AuO₂Sc (No. 166) (+3% biaxial strain in the (0001) plane) was studied in DFT-PBEsol, where its computed energy band gap equals 1.93 eV.

CdF₄In₂ (No. 139) (+3.6% biaxial strain in the (001) plane, other dimensions held) was studied in DFT-HSE06, where its computed energy band gap equals 1.83 eV.

Cu₂HfZn (No. 225) was studied in DFT (LDA), where its computed energy band gap equals 0.00 eV.

Within vdW-DF-cx, BaIn₂Mg (No. 225) is found to have a computed energy band gap of 0.00 eV.

CaSe₄Sn₃ (No. 221) was studied in BEEF-vdW, where its computed energy band gap equals 0.00 eV.

beta-O₃Te (-4.5% biaxial strain in the (11-20) plane, other dimensions held) was studied in r²SCAN0+SOC, where its computed energy band gap equals 4.77 eV. Measurements on unstrained O3Te (VF3-type rhombohedral (phase I, beta-O3Te), R-3c) find a band gap of 3.25 eV (powder).

Within r²SCAN50+SOC, Ca₂PbSrTe₄ (No. 10) is found to have a computed energy band gap of 4.12 eV.

Within DFT-r2SCAN, Ag₅Ba₂Y₂Zn₃ (No. 1) is found to have a computed energy band gap of 0.00 eV.

Within DFT-HSE06, InGaAl2P4 (Amm2) (+1% biaxial strain in the (001) plane, other dimensions held) is found to have a computed energy band gap of 2.17 eV.

PtTaZr (No. 129) was studied in MS1, where its computed energy band gap equals 0.00 eV.

Within DFT-HSE06, BaILuO₆ (No. 149) is found to have a computed energy band gap of 4.29 eV.

Within MS0, Au₂Rb₂Te₄Th (No. 12) (on the lattice of K2ThAu2Te4) is found to have a computed energy band gap of 0.83 eV.

Within DFT-HSE06, BrCd₃I₂P (No. 6) (+0.75% uniaxial strain along [010]) is found to have a computed energy band gap of 2.17 eV.

Within LDA+U, Cd6SnO8 (Fm-3m) is found to have a computed energy band gap of 0.00 eV.

Within SG4, Sb₂TiV₅ (No. 115) is found to have a computed energy band gap of 0.00 eV.

Within DSH, Hf₂IrO₈Ta (No. 35) is found to have a computed energy band gap of 3.19 eV.

Within WC, B₂Nb₄PSn (No. 187) is found to have a computed energy band gap of 0.00 eV.

Within DFT-HSE06, ordered Cd₀.₂₅Hg₀.₂₅Zn₀.₅Se (No. 8) is found to have a computed energy band gap of 1.29 eV.

Within DFT-HSE06, ordered Ga₀.₅Al₀.₅P₀.₅Sb₀.₅ (No. 115) (at 6 GPa) is found to have a computed energy band gap of 1.03 eV.

Within DFT-HSE06, CN (No. 58) (-4.5% biaxial strain in the (010) plane, other dimensions held) is found to have a computed energy band gap of 5.84 eV.

S₂SnTe₂Zr (No. 156) (+1.5% uniaxial strain along [11-20], other dimensions held) was studied in HISS, where its computed energy band gap equals 0.00 eV.

Within DFT-HSE06, NbW (No. 65) (at 2.5 GPa) is found to have a computed energy band gap of 0.00 eV.

P (No. 38) (+2% biaxial strain in the (001) plane) was studied in revPBE0, where its computed energy band gap equals 2.35 eV. Experimentally, unstrained P (black phosphorus (orthorhombic), Cmce) has a band gap of 0.33 eV (4.4 K, scanning tunneling spectroscopy).

Al₃Co₂Ni (No. 123) was studied in HISS, where its computed energy band gap equals 0.00 eV.